When PbZrN$_{2}$ (#166) is calculated with GGA-PBEsol, the bulk modulus is 160 GPa.

When Co$_{2}$Pt (#164) is calculated with GGA-PBEsol, the bulk modulus is 250 GPa.

We ran MACE-MPA-0 (machine-learned potential) on ThTlLiSe3 (Cmcm) and found that its bulk modulus is 26 GPa.

When WPdTe3Se (P3m1) is calculated with PET-OMAD-S (machine-learned potential), the bulk modulus is 55 GPa.

When Ru4Rh2NiAl7 (C2/m) is calculated with PET-OMat-S (machine-learned potential), the bulk modulus is 190 GPa.

When BeCd$_{6}$Te$_{7}$ (#146) (lattice parameters set to BeHg$_{6}$Te$_{7}$ values) is calculated with PET-OMAD-S (machine-learned potential), the bulk modulus is 41 GPa.

When PtSi$_{2}$ (#58) (lattice parameters set to PtGe$_{2}$ values) is calculated with r²SCAN, the bulk modulus is 92 GPa.

When IrPtNi$_{4}$Al$_{6}$ (#107) is calculated with GGA-PBEsol, the bulk modulus is 188 GPa.

When BeZnSn$_{2}$As$_{4}$ (#121) is calculated with MACE-MPA-0 (machine-learned potential), the bulk modulus is 64 GPa.

We ran r²SCAN on Al$_{2}$Cu (#139) and found that its bulk modulus is 111 GPa. As measured, Al2Cu (I4/mcm) has a bulk modulus of 113.4 GPa (4.2 K, ultrasonic pulse-echo).

When LaCsSe$_{2}$ (#166) is calculated with r²SCAN, the bulk modulus is 34 GPa.

When PbSi$_{7}$C$_{2}$ (#8) is calculated with PET-OMat-S (machine-learned potential), the bulk modulus is 97 GPa.

We ran GGA-PBEsol on Mg8Al (I4/mmm) and found that its bulk modulus is 40 GPa.

We ran r²SCAN on Ta$_{5}$Mn$_{4}$Co (#123) and found that its bulk modulus is 246 GPa.

When AgNbO$_{3}$ (#12) is calculated with r²SCAN, the bulk modulus is 67 GPa.

We ran SevenNet-0 (machine-learned potential) on Ta$_{2}$CrWN$_{2}$ (#11) and found that its bulk modulus is 269 GPa.

When MgSnSb$_{2}$ (#122) is calculated with r²SCAN, the bulk modulus is 41 GPa.

We ran r²SCAN on Mg$_{3}$Hg$_{3}$Se$_{5}$Te (#156) and found that its bulk modulus is 47 GPa.

When CaPt$_{2}$AlSi (#129) is calculated with r²SCAN, the bulk modulus is 127 GPa.

We ran GGA-PBEsol on Nb$_{2}$AuAl (#139) and found that its bulk modulus is 181 GPa.

We ran PET-OMat-S (machine-learned potential) on Sr$_{3}$TiFe$_{2}$O$_{9}$ (#123) and found that its bulk modulus is 137 GPa.

When Fe$_{3}$Co$_{2}$Mn (#164) is calculated with MACE-MPA-0 (machine-learned potential), the bulk modulus is 167 GPa.

We ran PET-OMat-S (machine-learned potential) on Nb$_{3}$Co$_{3}$Ge$_{2}$Si (#189) and found that its bulk modulus is 188 GPa.

When ordered Cd$_{0.5}$Zn$_{0.5}$S$_{0.25}$Te$_{0.75}$ (#160) (lattice parameters set to Mg$_{2}$Zn$_{2}$STe$_{3}$ values) is calculated with GGA-PBEsol, the bulk modulus is 52 GPa.

We ran rVV10 on MnIrCoAl (#129) and found that its bulk modulus is 198 GPa.

We ran PET-MAD-S 1.6 (machine-learned potential) on Rb2TaBr6 (Fm-3m) and found that its bulk modulus is 14 GPa.

We ran SevenNet-l3i5 (machine-learned potential) on BaSc$_{4}$O$_{7}$ (#59) and found that its bulk modulus is 85 GPa.

When Sc$_{2}$Ti$_{2}$BiSb (#107) is calculated with HSE, the bulk modulus is 93 GPa.

When TaCo$_{4}$Al$_{5}$ (#123) is calculated with HISS, the bulk modulus is 204 GPa.

We ran AFQMC on Be$_{2}$C (#225) and found that its bulk modulus is 211 GPa.

We ran HSE on MgPd$_{2}$Ga (#225) and found that its bulk modulus is 128 GPa.

When W$_{3}$Se$_{4}$ (#176) (lattice parameters set to Nb$_{3}$Se$_{4}$ values) is calculated with GGA-PBEsol, the bulk modulus is 53 GPa.